Computed values

D03 AlFe3; DFT-PBEsol; net magnetic moment μ 1.4 μB per atom; vs experiment: saturation moment per atom 1.3 μB
NaCl-type LiBr; DFT-r2SCAN; formation enthalpy -1.7 eV/atom; vs experiment: formation enthalpy -83.9 kcal/mol (NaCl type, 298 K)
AlVTe2O8 (space group P21/c); vdW-DF3-opt2; length of lattice vector a 7.844 angstrom; lattice parameter b 4.826 angstrom; length of lattice vector c 17.581 angstrom; β angle 113.26 °; vs experiment: a = 7.935 Å (298 K, X-ray diffraction, on the paper's own axes)
orthorhombic Nb3KO8 (space group Cmcm); r2SCANh (remark: the highest of several in any direction); LO phonon frequency at Γ 1021 1/cm
Cs3Sb2I9 (space group P-3m1); vdW-DF2; formation enthalpy -1.0 eV/atom
monoclinic Pb7O7BBr3 (space group C2/c); SCAN; calculated Eg^dir 2.11 eV
PbCl2-type SnCl2; r2SCAN, corrected for spin-orbit coupling; formation enthalpy -1.1 eV/atom; vs experiment: formation enthalpy -325 kJ/mol (298 K)
monoclinic OsO4 (space group C2/c); DFT-PBEsol; formation enthalpy -1.0 eV/atom; vs experiment: formation enthalpy -394.1 kJ/mol, or -0.8169 eV/atom
cubic KB6 (space group Pm-3m); r2SCAN+rVV10; cohesive energy (Ec) 5.61 eV/atom
scheelite-type CaMoO4 (space group I41/a); r2SCAN+rVV10 (remark: without LO-TO splitting); highest Γ-point phonon frequency 897 1/cm; vs experiment: highest zone-centre phonon 879 cm⁻¹ (spontaneous Raman)
red bronze Mo3KO9; DFT-PBEsol; length of lattice vector a 14.827 angstrom; lattice parameter b 7.659 angstrom; length of lattice vector c 6.369 angstrom; β angle 92.47 °
Ruddlesden-Popper TiSr2O4 (space group I4/mmm); r2SCAN+D4; length of lattice vector a 3.880 angstrom; length of lattice vector c 12.558 angstrom; vs experiment: a = 3.885, c = 12.59 Å (powder diffraction)